{"formula": "C11H24Cl6Ga2Te2", "sg": "P-1", "xc": "r²SCAN+D3(BJ)", "remark": "doubtful: the cell isn't fully relaxed", "computed smallest direct gap [eV]": 4.284}
{"formula": "AlGa4BN6", "sg": "P3m1", "xc": "PET-OMat-S (machine-learned potential)", "E_f [eV/atom]": -0.60}
{"formula": "C8H6O4", "sg": "P-1", "case": "at 2 GPa", "xc": "r²SCAN+D3(BJ)", "frequency of the lowest Γ-point optical mode (negative values denote imaginary frequencies) [cm-1]": 82.18}
{"formula": "C6H4Br2S", "sg": "P21/c", "case": "at 0.5 GPa", "xc": "r²SCAN+D3(BJ)", "cell volume per atom [Å^3/atom]": 13.6, "experiment": "C6H4Br2S (P21/c) at ambient pressure: volume = 14.62 Å³/atom (173 K, diffraction)"}
{"formula": "WHf2S5Te", "sg": "P3m1", "xc": "rVV10", "frequency of the lowest Γ-point optical mode (negative values denote imaginary frequencies) [cm-1]": 19.76}
{"formula": "HgCdMg4S6", "sg": "P1", "xc": "MACE-MPA-0 (machine-learned potential)", "remark": "without LO-TO splitting", "highest phonon wavenumber at q = 0 (without LO–TO splitting) [cm-1]": 320}
{"formula": "Ta2O5", "sg": "Pbam", "case": "-2% uniaxial strain along [100]", "xc": "r2SCAN", "maximum distance from O to its first-shell neighbors [Å]": 2.049}
{"formula": "ordered Ta0.625Nb0.375N", "sg": "Amm2", "xc": "r2SCAN", "cell volume per atom [Å^3/atom]": 10.6}
{"formula": "AlGa4N2As3", "sg": "R3m", "case": "pressure: 15 GPa", "xc": "r2SCAN", "average DOS within approximately ±0.2 eV of the Fermi level [states/eV per atom]": 0.062}
{"formula": "Pd2ZrMg", "sg": "I-4m2", "xc": "EAM (force field)", "max. Γ phonon freq. (computed cell) [cm-1]": 297.6}
{"formula": "NiAs-type ZrTe", "sg": "P63/mmc", "xc": "MS2", "remark": "doubtful: it includes the strain energy of another functional's geometry", "relative energy vs. the I41md polymorph [meV/atom]": 47.94}
{"formula": "MnHg2PN4", "sg": "Fmm2", "xc": "MACE-MPA-0 (machine-learned potential)", "remark": "doubtful: it relaxed to a cell whose proportions differ from the given one's by over 8%", "E_f [eV/atom]": 0.27}
{"formula": "HgPb2S2Cl2", "sg": "C2/m", "xc": "PBEsol", "cell volume per atom [Å^3/atom]": 28.5}
{"formula": "Au3Cr", "sg": "Pm-3m", "case": "+1% isotropic strain within the (001) plane", "xc": "r2SCAN", "magnetization M [μB per atom]": 1.15}
{"formula": "HfSnTe4", "sg": "P-3m1", "xc": "r²SCAN+D3(BJ)", "average DOS within approximately ±0.4 eV of the Fermi level [states/eV per atom]": 0.271}
{"formula": "CrTa2Ge3C6", "sg": "P3m1", "case": "in the Ta2TiGe3C6 lattice", "xc": "HISS", "computed VBM–CBM gap [eV]": 0.00}
{"formula": "Zr3Ca4O10", "sg": "I4/mmm", "case": "pressure: 4 GPa", "xc": "PBEsol", "computed smallest direct gap [eV]": 3.358}
{"formula": "Cu3Ni3Zr2", "sg": "R32", "xc": "MACE-MPA-0 (machine-learned potential)", "remark": "without LO-TO splitting", "highest phonon wavenumber at q = 0 (without LO–TO splitting) [cm-1]": 243}
{"formula": "Ni2PbBr6", "sg": "P-31m", "xc": "r²SCAN+rVV10+SOC", "maximum spin magnetic moment on a single atom [μB]": 1.527, "maximum absolute site-resolved orbital moment m_orb [μB]": 0.069}
{"formula": "TlY3", "sg": "Pm-3m", "case": "+0.75% isotropic strain within the (111) plane", "xc": "r2SCAN", "cell volume per atom [Å^3/atom]": 28.9}
{"formula": "CrB-type YSi", "case": "sheared by +2.25% between the [001] and [010] axes", "xc": "HSE06", "computed VBM–CBM gap [eV]": 0.00, "experiment": "unstrained YSi (Cmcm): band gap = 0 eV (metallic, no gap)"}
{"formula": "RuNiSmGe2", "sg": "I-4m2", "case": "pressure: 3 GPa", "xc": "PBEsol+U", "magnetization M [μB per atom]": 1.21}
{"formula": "Al4InN2P3", "sg": "I-4m2", "xc": "r²SCAN+D4", "cell volume per atom [Å^3/atom]": 16.4}
{"formula": "TaAsS", "sg": "P4/nmm", "xc": "rMS-RPBEl", "remark": "doubtful: it includes the strain energy of another functional's geometry", "E_f [eV/atom]": -0.15}
{"formula": "InTiF6", "sg": "R-3m", "xc": "r2SCAN", "frequency of the lowest Γ-point optical mode (negative values denote imaginary frequencies) [cm-1]": -121.1}
{"formula": "Sn3GaIr4La2", "sg": "P-4m2", "xc": "r2SCAN", "cell volume per atom [Å^3/atom]": 21.3}
{"formula": "ZrMoS2Te2", "sg": "P3m1", "xc": "r²SCAN+D3(BJ)", "average DOS within approximately ±0.2 eV of the Fermi level [states/eV per atom]": 0.282}
{"formula": "MoPd7", "sg": "I4/mmm", "case": "-2.25% biaxial strain in the (100) plane", "xc": "r²SCAN+SOC", "computed VBM–CBM gap [eV]": 0.00}
{"formula": "IrTi3", "sg": "Immm", "xc": "r2SCAN", "E_f [eV/atom]": -0.62}
{"formula": "Al4GaCe2Si", "sg": "Amm2", "xc": "PBEsol", "remark": "without LO-TO splitting", "highest phonon wavenumber at q = 0 (without LO–TO splitting) [cm-1]": 315}
{"formula": "Pt2RuW2Si4", "sg": "P3m1", "xc": "OFR2", "E_f [eV/atom]": -0.14}
{"formula": "Ni4Mn", "sg": "I4/m", "xc": "LDA", "remark": "doubtful; without LO-TO splitting", "highest phonon wavenumber at q = 0 (without LO–TO splitting) [cm-1]": 297}